First-principles data

r2SCAN meta-GGA run on WMoO₆ [Pmn2₁], free-standing 2D crystal, 2 layers thick finished: calculated minimum direct band gap = 2.650 eV
PBE+D3(BJ) run on Al₂TeSe [R3m], free-standing 2D crystal, 1L finished: calculated minimum direct band gap = 1.937 eV
PBE+D3(BJ) run on Al4P3As [Cm], (010) surface, 9.8 Å film finished: calculated minimum direct band gap = 1.129 eV
HSE06@PBE run on orthorhombic tridymite (silica) [C222₁], (110)-oriented surface, slab thickness = 13.2 Å finished: calculated minimum direct band gap = 3.473 eV; vs expt.: bulk SiO2 (P42/mnm): optical gap = 8.75 eV (single crystal, 290 K, optical absorption threshold)
HSE06@PBE run on CdZnSe₂(112̄0) surface [P3m1], slab thickness = 6.2 Å finished: calculated minimum direct band gap = 2.772 eV; vs expt.: bulk CdZnSe2 (alloy, F-43m): band gap = 2.1 eV (experimental value quoted from Adachi's 2009 compilation)
GGA-PBE run on ScZnAlO4 [R3m], (11-20) surface, 8.0 Å film finished: calculated minimum direct band gap = 3.332 eV
GGA-PBE run on magnesium telluride [P6₃mc] finished: calculated minimum direct band gap = 2.340 eV; vs expt.: MgTe (F-43m): band gap = 3.67 eV (2 K)
HSE06@PBE run on sodium nitrite(110) surface [Imm2], slab thickness = 9.1 Å finished: calculated minimum direct band gap = 4.520 eV; vs expt.: bulk NaNO2 (Imm2): optical gap = 3.14 eV (293 K)